First-principles data

Within r²SCAN, Ru₂LaSi₂N (I4/mmm, No. 139) (+1.5% uniaxial strain parallel to [110]) is found to have an electronic density of states near the Fermi level (within about 0.2 eV) of 0.217 states/eV per atom, an E_strained − E_unstrained of 1.974 meV per atom and a stress along the uniaxial loading direction (positive for tension) of 2.803 GPa.

Within HSE, wurtzite InAs (P63mc) (+1.6% uniaxial strain along [0001]) is found to have a calculated minimum direct band gap of 0.328 eV. In the lab, InAs (wurtzite, P63mc) shows a band gap of 0.48 eV (nanostructure, 10 K, polarized photocurrent spectroscopy).

RuNaF₆ (P312, No. 149) was studied in SCAN, where its largest on-site spin moment equals 2.184 Bohr magnetons.

TiZrHfTe₅S (P1, No. 1) was studied in r²SCAN+rVV10, where its electronic density of states near the Fermi level (within about 0.4 eV) equals 0.346 states/eV per atom.